WO3 (space group Pm-3m), +1.6% uniaxial strain along [001], other dimensions held by PBE0@PBE -> calculated electronic band gap 2.77 eV; vs observed: unstrained WO3 (P21/c): band gap 2.8 eV (approximate)
TiTaS₄ (space group P-3m1) by LDA (VWN) -> calculated electronic band gap 0.00 eV
Mg₂Zn₂S₃Se (space group P3m1) by HSE06 -> calculated electronic band gap 3.07 eV
ordered Hf₀.₅Zr₀.₅Ga₃ (space group I4mm) by PBEsol -> calculated electronic band gap 0.00 eV
Cs₂HgSe₂ (space group Pbam) by HSE06@PBE -> calculated electronic band gap 2.80 eV; vs observed: band gap 2.9 eV (powder, diffuse reflectance)
ordered Ge₀.₅Si₀.₅O₂ (space group P2₁/c), +0.75% uniaxial strain along [001] by TASK -> calculated electronic band gap 4.76 eV
Li₂SrNb₂O₇ (space group I4/mmm), +1% uniaxial strain along [001] by HSE06@PBE -> calculated electronic band gap 3.49 eV
lead zirconate (space group P4mm) by LDA -> calculated electronic band gap 2.10 eV
Hf₃NbN₄ (space group Pm-3m) by PBEsol -> calculated electronic band gap 0.00 eV
Rb₂CsScF₆ (space group I4/m) by optB86b-vdW -> calculated electronic band gap 6.05 eV
Mg2ZnO3 (space group P-6m2), +2.4% uniaxial strain along [1-100], other dimensions held by HSE06@PBE -> calculated electronic band gap 3.42 eV
Zn2SeTe (space group P3m1) by WC -> calculated electronic band gap 0.40 eV; vs observed: ZnSe0.5Te0.5 (alloy, F-43m): band gap 2.3 eV